Computed values

1. ZnGaCr4S8 (F-43m): r2SCAN compression modulus 86 GPa
2. Eu3Ga5 (Cmcm): r2SCAN compression modulus 51 GPa
3. Ho2Ni2Pb (Cmmm): r2SCAN compression modulus 85 GPa
4. YMg3Rh8 (R3m): r2SCAN compression modulus 166 GPa
5. Sc3GeN (Cmcm): r2SCAN compression modulus 115 GPa
6. CuSeF6 (P-1): r2SCAN compression modulus 26 GPa
7. Ni4Pt5 (P1): r2SCAN compression modulus 222 GPa
8. DyMnGa (P-62m): r2SCAN compression modulus 75 GPa
9. BaCaTe2 (P63/mmc): r2SCAN+rVV10 compression modulus 36 GPa
10. NdCo2B2 (I4/mmm): r2SCAN compression modulus 151 GPa
11. CaCF (C2/m): r2SCAN compression modulus 68 GPa
12. Ca2PdAuN (P4/mmm): r2SCAN compression modulus 81 GPa
13. LaNiB3O7 (Cmme): r2SCAN+U compression modulus 208 GPa
14. Ba2ScMg2Bi4 (C2/m): r2SCAN+rVV10 compression modulus 38 GPa
15. YAgOTe (P4/nmm): r2SCAN compression modulus 77 GPa
16. Cu2GaTeS2 (Cc): r2SCAN compression modulus 73 GPa
17. Co2Ni (Pnma): r2SCAN compression modulus 218 GPa
18. MnRh2Te2Se2 (C2/m): r2SCAN compression modulus 68 GPa
19. Hf5TiN5 (C2/m): r2SCAN compression modulus 247 GPa
20. Ca2AgIn3 (Pmm2): r2SCAN compression modulus 45 GPa
21. BaLa2MnN4 (Cmcm): r2SCAN compression modulus 100 GPa
22. ZrGa (Cmcm): r2SCAN compression modulus 122 GPa
23. FeB-type YCu (Pnma): r2SCAN compression modulus 72 GPa [observed: YCu (Pm-3m): bulk modulus = 70.1 GPa (single crystal, from measured single-crystal elastic constants)]
24. RbAuPo (Pmma): r2SCAN+rVV10 compression modulus 19 GPa